Simulation summary

CoIrNi2Cu4 (Pm), superlattice period 1 + 1 by DFT-LDA => DOS within ~0.4 eV of EF 1.014 states/eV per atom, spin polarization near the Fermi level -32.62 %, largest single-site spin moment (m_max) 1.366 μ_B
zinc blende AlAs by DFT (PBE) => bulk modulus B0 67 GPa; vs observed: bulk modulus 77.2 GPa
AlB2N3 (P3m1) by MACE-MPA-0 (machine-learned potential) => formation energy per atom -0.96 eV per atom
CeLaTa2Se2 (P4mm) by DFT-LDA => average volume per atom 24.3 Å³/atom
AlGaN2 (P3m1), 4 + 4 superlattice by DFT (PBE) => hole effective mass mh* harmonically averaged over directions 0.683 m_e
WMoSeSTe2 (P3m1), superlattice period 1 + 1 by PBE+D3(BJ) => electron effective mass 0.50 m_e
SnPtSe4 (C2/m) by rev-vdW-DF2 => formation energy per atom -0.36 eV per atom
LaYBr6 (P-6) by MACE-MPA-0 (machine-learned potential) (remark: doubtful: it relaxed to a cell whose proportions differ from the given one's by over 8%) => formation energy per atom -2.10 eV per atom
TiVMo2N4 (P-6m2), superlattice period 2 + 2 by PET-OMat-S (machine-learned potential) => formation energy per atom -0.97 eV per atom
AlAg (P4/nmm), 2 + 2 superlattice by EAM (force field) => average volume per atom 16.7 Å³/atom; vs observed: AlAg (R-3m): volume 17.18 Å³/atom (diffraction)
Y4AlGaN6 (P-3m1), superlattice period 1 + 1 by PET-OMAD-S (machine-learned potential) => isotropic shear modulus μ (Hill approximation) 61.36 GPa, aggregate Young's modulus Y (VRH) 165.0 GPa, C11 289.7 GPa, C12 139.7 GPa, C13 98.89 GPa, C33 334.5 GPa
PtTe2, sheet, two monolayers stacked with a 180° twist, tellurium above platinum by DFT-LDA => vacuum work function 4.58 eV